Simulation summary

At the r2SCAN level, Sr3As2 (P-3m1) (remark: doubtful: it relaxed to a cell whose proportions differ from the given one's by over 8%) shows a volume of 33.6 Å³ per atom.
According to r2SCAN, tetragonal Pu2Pt2Pb (P4/mbm, No. 127) has a volume of 23.4 Å³ per atom.
According to PET-OMat-S (machine-learned potential), orthorhombic CsNpAgS3 (Cmcm, No. 63) ((001) biaxial strain, ε = +1.2%) has a volume of 28.8 Å³ per atom. In the lab, unstrained CsNpAgS3 (Cmcm) shows a volume of 26.86 Å³/atom (100 K, diffraction).
According to r2SCAN, orthorhombic MgZnNa4Si2Se8 (Amm2, No. 38) (at a pressure of 1 GPa) has a volume of 26.0 Å³ per atom.